Calculated properties

When BiIrAs (P2_1/c, #14) is calculated with DFT-r2SCAN, the static dielectric constant κ is 40.0.
When RbBaLaTi3O9 (Cm) is calculated with DFT-PBEsol, the total magnetic moment per atom is 0.00 Bohr magnetons per atom.
We ran r²SCAN+rVV10 on Sr3(BO3)2 (strontium orthoborate) (R-3c, #167) and found that its electron band mass is 0.48 m_e.
When Te3O5F2 (P2_1, #4) is calculated with DFT-r2SCAN, the clamped-ion dielectric permittivity ε(∞) is 4.31.
When Sn2SeI2 (R-3m, #166) is calculated with r²SCAN+rVV10, the total magnetic moment per atom is 0.00 Bohr magnetons per atom.
We ran DFT-r2SCAN on ZrAuN2 (P6_3/mmc, #194) and found that its E_form is -0.56 eV atom⁻¹.
When Ga3Cu2Sc (P6/mmm, #191) is calculated with DFT-r2SCAN, the total magnetic moment per atom is 0.00 Bohr magnetons per atom.
When Mn3BN (Cmcm, #63) is calculated with DFT-r2SCAN, the total magnetic moment per atom is 0.00 Bohr magnetons per atom.
We ran DFT-r2SCAN on SnNiCu2 (F-43m, #216) and found that its crystal density is 9.41 g/cm³, its signed distance to the hull of all other phases (positive above) is 97 meV/atom, its cohesive energy (E_coh) is 3.93 eV atom⁻¹ and its electronic density of states at the Fermi level N(E_F) is 0.36 per eV per atom.
We ran DFT-r2SCAN on Ga4In2O9 (C2/m, #12) and found that its total magnetic moment per atom is 0.00 Bohr magnetons per atom.
When Rh6LiSiB3 (P-6m2, #187) is calculated with DFT-r2SCAN, the total magnetic moment per atom is 0.00 Bohr magnetons per atom.
When ZnBeLi2Sb2 (P-4m2, #115) is calculated with r²SCAN+rVV10, the total magnetic moment per atom is 0.00 Bohr magnetons per atom.
We ran r²SCAN+rVV10 on Sn4AgRb3 (Pmmn, #59) and found that its crystal density is 4.50 g/cm³, its signed distance to the hull of all other phases (positive above) is -18 meV/atom and its cohesive energy (E_coh) is 2.76 eV atom⁻¹.
We ran DFT-r2SCAN on NbAlO3 (P-6m2, #187) (temperature: 300, grain: 20) and found that its κ_L along the highest-κ direction at 300 K (r2SCAN, BTE) is 50.13 W/mK, its worst-direction phonon thermal conductivity k_ph at 300 K (Boltzmann transport, r2SCAN) is 27.82 W/mK, its κ_L,max/κ_L,min at 300 K (r2SCAN, BTE) is 1.80, its r2SCAN-BTE orientationally averaged lattice thermal conductivity at 300 K in the isotopically pure limit is 42.74 W/mK, its mean relative phonon linewidth at 300 K (BTE, r2SCAN) is 1.3 % and its fraction of the phonon thermal conductivity carried by interband tunneling at 300 K (r2SCAN BTE) is 0.0 %.
When ZrPtSi (Pnma) is calculated with HSE06 with spin-orbit coupling, the bandgap calculated using HSE06 with SOC is 0.00 eV, the signed inversion gap at the HSE06 level (positive if normal, negative if inverted) is -2.38 eV and the topological energy gap from the HSE06 hybrid functional is 0.00 eV.
When CsF3 (caesium trifluoride) (R-3m, #166) is calculated with DD-r²SCANH with spin-orbit coupling, the DD-r²SCANH direct–fundamental gap difference E_g,dir − E_g is 0.05 eV.
We ran the learned potential PET-MAD, at its own relaxed structure and not DFT's on Be2Th3Ge3H (P-62m, #189) and found that its mean atomic volume of the MLFF-optimized structure is 19.81 Å^3/atom, its E_f (MLIP energies, MLIP-relaxed geometries) is -0.712 eV atom⁻¹ and its ΔE_MLIP vs. competing phases (all phases MLIP-relaxed) is 9 meV/atom.
We ran r²SCAN+rVV10 on SrBaNBr (R-3m, #166) and found that its average volume per atom is 26.3 Å^3/atom.
We ran DFT-r2SCAN on TlK3F6 (Pn-3, #201) and found that its average volume per atom is 18.9 Å^3/atom. As measured, TlK3F6 (Fd-3) has a volume of 17.80 Å³/atom (diffraction).
We ran r²SCAN+rVV10 on Ag2BaS2 (P-3m1, #164) and found that its electron band mass is 0.22 m_e.
We ran DFT-r2SCAN on PdCa2Sr2 (P4/mmm, #123) and found that its integrated solar absorptance A_sol of an optically flat surface is 33 %, its LSPR quality factor −ε′/ε″ (λ = 633 nm) is 1.17, its reflectivity at 633 nm is 67 %, its visible light transmittance of a film 10 nm thick is 56 %, its difference in %R between polarizations (λ = 633 nm) is 2 points and its average interband ε_2 from 800 to 2500 nm is 30.9.
We ran strained cells' stresses (r²SCAN+rVV10) on InNaSe2 (R-3m, #166) (temperature: 600, carriers: electrons, doping: 19) and found that its longitudinal modulus used as AMSET input is 84 GPa.
When TaHS (P-3m1, #164) is calculated with DFT-PBEsol, the crystal density is 8.76 g/cm³ and the electronic density of states at the Fermi level N(E_F) is 0.14 per eV per atom.
We ran DFT-HSE06 on clinopyroxene ZnCaGe2O6 and found that its average volume per atom is 12.1 Å^3/atom. In experiments on it, the volume is 12.01 Å³/atom (298 K, diffraction).